Computed values

With LDA, we obtain for the (001) surface of PtCu4 [Immm] (19.7 Å film) a density of states within about 0.2 eV of the Fermi energy of 0.387 states/eV per atom. Calculations on the point defect Al_Si in Hf3TiSi2C6 [#157] (1 in 6) with LDA yield an a-axis lattice constant of 6.172 angstrom, a cell length c of 4.611 angstrom, an average distance from the dopant site to its 4 nearest neighbors of 2.147 angstrom and a change in average atomic volume of -0.421 %. Calculations on wurtzite-derived Zn3MoN4 with r2SCAN yield an atomic volume of 12.1 Å³ per atom. In experiments on Zn3MoN4 (Pmn21), the volume is 12.33 Å³/atom (295 K, diffraction). Calculations on KNaTaNbO6 [Pmmm] with PBE yield a calculated band gap Eg of 1.71 eV. With r2SCAN, we obtain for a (001)-oriented surface of α-ZrSi [#62] (10.6 Å film) a surface formation energy of 2.39 J m⁻². With PBE+D3(BJ), we obtain for Sb2Te3 [#62] a formation enthalpy of -0.08 eV per atom. Measurements on Sb2Te3 (rhombohedral, R-3m) find a formation enthalpy of -56.5 kJ/mol (298 K). With PW91, we obtain for a (11-20)-oriented surface of ordered Ta0.5Nb0.5C [#187] (7.8 Å film) a work function of 4.22 eV. Calculations on a (010)-oriented surface of ordered Mg0.25Zn0.75O [#8] (4.9 Å film) with HSE06@PBE yield a calculated band gap Eg of 3.64 eV. Experiment gives Mg0.25Zn0.75O (alloy, wurtzite, P63mc) a band gap of 3.8 eV (film, 300 K, optical absorption).